First-principles data

r2SCAN+rVV10 predicts that the neutral Va_Mn defect in MnNiF4 in Cmmm, orthorhombic (24-atom host supercell) has a total magnetic moment per cell of 5 Bohr magnetons and a maximum site-projected spin moment of 4.080 Bohr magnetons. PET-OMat-S (machine-learned potential) gives In3Ga2P3As2 in R3m, rhombohedral a compression modulus of 58 GPa. PBE+D3(BJ) gives a neutral I vacancy (site 2 of 4) in Pb2SnBr2I4 in P3m1 (36-atom cell) an average outward breathing displacement of the defect's nearest neighbours of -0.219 Å and a largest host-atom relaxation distance of 0.296 Å. HSE06@PBE gives the (010) surface of AlGa3N4 in Cm (4.8 Å film) a conduction band minimum below the vacuum level of 3.8 eV. PBEsol predicts that the P_Se defect (next to 3 Cd and 1 Zn) in CdZnSSe in P3m1, trigonal (substituted fraction x = 1/8) (remark: doubtful: the moment doesn't fit the electron count, so bands are partly filled on this k-mesh) has a calculated maximum bandgap in the neighbourhood of the Fermi energy of 0.516 eV and a calculated energy gap between occupied and unoccupied states of 0.000 eV. In the lab, Cd0.5Zn0.5S0.5Se0.5 (wurtzite, P63mc) shows a band gap of 2.45 eV (film, 300 K, optical transmission). r²SCAN predicts that α-quartz germanium oxide (0001) in P3221, trigonal (film thickness 9.5 Å) has a valence band maximum below the vacuum level of 8.6 eV. HSE06@PBE gives B3 magnesium monoxide (1 1 0) (film thickness 8.2 Å) a calculated bandgap energy of 4.3 eV. Measurements on bulk MgO (Fm-3m) find a band gap of 7.8 eV (direct). WC gives B31 nickel monosilicide (1 0 0) (film thickness 5.1 Å) an electronic DOS in a window of about ±0.2 eV centered on the Fermi energy of 0.745 states/eV per atom. PBE predicts that Ga5P4As in R3m, rhombohedral has an E_form of -0.4 eV per atom. PBEsol gives cubic titanium(II) hydride an E_form of -0.6 eV per atom. When it is measured, the formation enthalpy is -144.4 kJ/mol (powder, experimental value quoted from a compilation). PBEsol predicts that the (110) surface of SnGe in F-43m (6.5 Å film, hydrogen-capped) has a valence band maximum below the vacuum level of 4.6 eV. PBE predicts that the (0001) surface of Ni3Sn in P63/mmc (4.2 Å film) has an electronic DOS in a window of about ±0.2 eV centered on the Fermi energy of 1.406 states/eV per atom. PET-OMat-S (machine-learned potential) gives SrRu2As2 in I4/mmm, tetragonal an E_form of -0.6 eV per atom. PBEsol gives Mg2Zn in C2/c, monoclinic an electronic DOS in a window of about ±0.2 eV centered on the Fermi energy of 0.312 states/eV per atom. PBEsol gives CoPtPdNi (1 1 0) in P4mm, tetragonal (film thickness 7.5 Å) a γ_surf of 2.3 J/m². r²SCAN gives the Se_P defect (8-fold site) in α-tungsten diphosphide (substituted fraction x = 1/24) an electronic DOS in a window of about ±0.4 eV centered on the Fermi energy of 0.298 states/eV per atom. PBE gives W3Ru3Al2Si in P-6, hexagonal an electronic DOS in a window of about ±0.4 eV centered on the Fermi energy of 0.767 states/eV per atom. PBE predicts that the C_N defect (site 4 of 4) in MgZnSi2N4 in P21, monoclinic (doped with 6.25% carbon) has a cell parameter a of 5.296 Å, a b-axis length of 5.100 Å, a unit-cell parameter c of 6.408 Å, a ⟨d⟩ from the doped site to its 2 NNs of 1.821 Å and a volumetric strain based on volume per atom of 1.088 %. LDA predicts that a (1 1 0)-oriented surface of AlN (aluminium nitride) in F-43m, cubic (film thickness 13.8 Å) has a conduction band minimum below the vacuum level of 3.2 eV. As measured, AlN (phase not stated) has an electron affinity of 1.9 eV (clean surface, approximate). PBEsol predicts that In2AlGaAs3Sb in Pm has a largest normal-mode wavenumber at the simulation cell's Brillouin-zone center of 327.0 cm-1 and an enthalpy of mixing ΔH_mix from the Pm end members In2Ga2As3Sb and In2Al2As3Sb of -2.631 meV/atom. PBEsol predicts that Y2ScAlO6 in R3, rhombohedral has a compression modulus of 170 GPa. r²SCAN gives Ba7Ga4As9 in Pmmn an electronic DOS in a window of about ±0.4 eV centered on the Fermi energy of 0.061 states/eV per atom. LDA predicts that the (11-20) surface of Sr2OS in R-3m (4.0 Å film) has a valence band maximum below the vacuum level of 4.0 eV. optB88-vdW predicts that Mo4Re (1 0 0) in C2/m, monoclinic (film thickness 19.1 Å) (remark: doubtful: it includes the strain energy of another functional's geometry) has a γ_surf of 3.2 J/m².